compound; symmetry; system; theory; remark; result; experimental value
Co-Ni-Ag compound CoNiAg14; Cmmm, orthorhombic; -; HSE06; -; total magnetic moment per atom 0.11 Bohr magnetons per atom; -
Lu6TeO12; R-3, rhombohedral; on the lattice of Sc6TeO12; SOGGA11; -; me* 0.78 mₑ; -
V-Re compound V2Re7; P-3m1, trigonal; -2.4% biaxial strain in the (0001) plane; MS0; -; DOS within ~0.2 eV of EF 0.711 states/eV per atom; -
V2SSe3; Pmn21, orthorhombic; -; rev-vdW-DF2; -; cell volume per atom 19.2 Å³/atom; -
Ti-Mo compound TiMo4; C2/m, monoclinic; -; TM; -; calculated band gap Eg 0.00 eV; -
MoSbF6; R-3; -; HSE06; -; "maximum spin magnetic moment on a single atom 2.627 μB; median optical excitation energy 10.01 eV"; -
CF5NS2; P-1; -; HSE06+D3; doubtful: two programs disagree under rev-vdW-DF2; cell volume per atom 15.5 Å³/atom; volume 15.72 Å³/atom (diffraction)
indium gallium selenide (In3GaSe4); R3m, rhombohedral; -1% biaxial strain in the (0001) plane; PET-MAD-S 1.6+D3(BJ) (machine-learned potential); -; cell volume per atom 27.6 Å³/atom; -
InGaAl8As4Bi6; Pm, monoclinic; -; r²SCAN; -; cell volume per atom 28.8 Å³/atom; -
Lu2AsSb; R-3m, rhombohedral; -; HSE06; -; DOS within ~0.2 eV of EF 0.096 states/eV per atom; -
RuIrO4; Pmn21; +2.4% biaxial strain in the (001) plane; SCAN; -; calculated band gap Eg 0.00 eV; -
Sr2Au2Bi; P4/mbm; -; HSEsol; -; "DOS within ~0.2 eV of EF 0.448 states/eV per atom; structural energy difference relative to the Cmmm form 79.19 meV atom⁻¹"; -
C2H6Br5SeTa; Cmc21, orthorhombic; +0.8% biaxial strain in the (100) plane; HSE06+D3(BJ); -; calculated band gap Eg 2.92 eV; -
C6HBr2N3O6; C2, monoclinic; at 3 GPa; DD-RSH-CAM; -; calculated band gap Eg 4.37 eV; -
In4B2P3As3; P3m1; -; PET-OMAD-S (machine-learned potential); without LO-TO splitting; highest phonon wavenumber at q = 0 (without LO–TO splitting) 696 1/cm; -
Mn-Fe-Co-Pt compound MnFe3Co3Pt; P4mm, tetragonal; -; PBEsol; not the ground state; minimum optical phonon frequency ω_min at the Γ point (imaginary modes negative) 111.5 1/cm; -